DFT results

* ordered CuS₀.₅Te₀.₅ [#122]: PET-MAD-S 1.6 (machine-learned potential) C44 12.82 GPa, Voigt-Reuss-Hill Poisson ratio ν_VRH 0.443
* ordered Rb₂Se₀.₅Te₀.₅ [#166]: LDA mean clamped-ion dielectric constant 3.544, mean long-wavelength refractive index 1.883, birefringence (n_e − n_o) 0.002, lowest optical-branch frequency at the BZ center (negative for an imaginary mode) 34.19 cm-1
* FeGeN₂ [#194]: PBEsol compression modulus 206 GPa
* HfZrZnGa [#119]: r2SCAN+SOC (remark: doubtful: it includes the strain energy of another functional's geometry) enthalpy of formation -0.39 eV per atom
* NaAgCdGeSe₄ [#82], +1% uniaxial strain along [100], other dimensions held: PET-MAD-S 1.6 (machine-learned potential) lowest optical-branch frequency at the BZ center (negative for an imaginary mode) 31.66 cm-1
* geikielite (MgTiO3) [R-3], -1.5% uniaxial strain along [0001]: MS1 strain-induced change in total energy 1.648 meV per atom, stress along the uniaxial loading direction (positive for tension) -3.700 GPa
* VPt2Ag [P4/mmm]: HSE06 (remark: without LO-TO splitting) ω_max(Γ) 297 cm-1
* orthorhombic silver aluminium oxide: HSE06 unit cell dimension a 5.450 angstrom, b lattice parameter 6.975 angstrom, cell parameter along the c axis 5.406 angstrom, mass density 5.393 g cm⁻³, mean nearest-neighbor separation 1.910 angstrom [experiment: a = 5.431, b = 6.98, c = 5.375 Å (diffraction, on the paper's own axes)]
* MgCdS2 [I41/amd]: MS2 (remark: doubtful: it includes the strain energy of another functional's geometry) enthalpy of formation -1.04 eV per atom
* KCl₂F [#123], on the lattice of RbCl2F: r²SCAN lowest optical-branch frequency at the BZ center (negative for an imaginary mode) 61.20 cm-1, mean clamped-ion dielectric constant 2.801, mean long-wavelength refractive index 1.673, birefringence (n_e − n_o) 0.742
* Ca2Pb [Fm-3m]: r²SCAN mass density 4.368 g cm⁻³, mean nearest-neighbor separation 3.286 angstrom, unit cell dimension a 7.589 angstrom, mean distance between the lead site and the 8 closest atoms 3.286 angstrom
* In2CdF4 [I4/mmm], +3.6% biaxial strain in the (001) plane: rVV10 mean atomic volume 18.2 A^3/atom
* monoclinic nickel tungsten oxide, +0.75% biaxial strain in the (010) plane: r²SCAN (remark: not the ground state) magnetic moment 0.33 μB per atom
* PdAl₂ [#225]: r²SCAN mean atomic volume 17.1 A^3/atom
* Ni₂CuIn [#123]: optB86b-vdW mean atomic volume 13.1 A^3/atom
* MgAu₅ [#189]: LDA DOS within ~0.2 eV of E_F 0.270 states/eV per atom